DFT results

When β-CuPd is calculated with DFT (PBEsol) (remark: doubtful), the average DOS within approximately ±0.2 eV of the Fermi level is 0.688 states/eV per atom. When TiNbFe4 (F-43m) is calculated with SevenNet-0 (machine-learned potential), the longitudinal wave speed c_L in a polycrystal is 5.174 km/s, the v_t (polycrystal) is 2.612 km/s and the elastic-constant Debye temperature T_D is 371.0 K. When cubic trimagnesium diantimonide (Pn-3m, #224) is calculated with r2SCAN meta-GGA, the ΔE_f is -0.38 eV/atom. As measured, Mg3Sb2 (P-3m1) has a formation enthalpy of -300.1 kJ/mol, or -0.6221 eV/atom. We ran r2SCAN meta-GGA on YNbO4 (Cmmm) (at 3 GPa) and found that its directionally averaged hole effective mass (harmonic mean) is 2.200 m_0. When BiRuLa2O6 (R3) (at 7.5 GPa) is calculated with HSE06 hybrid DFT, the calculated band gap E_g is 0.00 eV. We ran GLLB-SC on monoclinic Cd2ZnCl6 (C2/m, #12) (biaxially strained by +0.8% in the (010) plane) (remark: doubtful) and found that its directionally averaged hole effective mass (harmonic mean) is 2.087 m_0. We ran WC on trigonal SnGe2SeTe2 (P3m1, #156) ([0001], [1-100] shear strain component = +1.8%) (remark: doubtful: the gap is so narrow that the bands may be crossed or inverted) and found that its calculated minimum direct band gap is 0.143 eV. When Ge4N4OS (Cm) (-3% biaxial strain in the (001) plane) is calculated with HSE06@PBE, the calculated band gap E_g is 4.26 eV. We ran rev-vdW-DF2 on rhombohedral GeBiSbTe4 (R3m, #160) (biaxially strained by -1% in the (0001) plane) and found that its V/N is 31.5 Å3/atom. When ZrNbSi4 (Amm2) is calculated with PET-MAD-S 1.6 (machine-learned potential), the softest optical mode frequency at q = 0 (negative if unstable) is 132.1 cm^-1. When NaFeO2 (C2/m) is calculated with MACE-MPA-0 (machine-learned potential), the V/N is 11.3 Å3/atom. As measured, NaFeO2 (Pna21) has a volume of 13.60 Å³/atom (diffraction). We ran DFT (PBEsol) on W2TeO9 (P-3m1) and found that its conduction-band effective mass is 0.61 m_0. When monoclinic ordered MgIn0.5Al1.5O4 (Cm, #8) (biaxially strained by -0.8% in the (100) plane) is calculated with PET-OMAD-S+D3(BJ) (machine-learned potential), the E_strained − E_unstrained is 1.408 meV per atom and the mean in-plane stress (negative in compression) is -2.803 GPa. We ran optB88-vdW on CaTi4S8 (R-3m) and found that its average DOS within approximately ±0.4 eV of the Fermi level is 0.478 states/eV per atom. We ran vdW-DF2 on trigonal WVS2Se2 (P3m1, #156) (at the lattice parameters of WMoS2Se2) and found that its total magnetic moment per atom is 0.15 μB per atom. We ran DFT (PBEsol) on KNi2In9 (P6/mmm) (+2% biaxial strain in the (11-20) plane, other dimensions held) and found that its mean NN distance is 2.821 Å, its minimum first-shell coordination distance d_min of K is 3.860 Å and its d_max from K to its first coordination shell is 4.414 Å.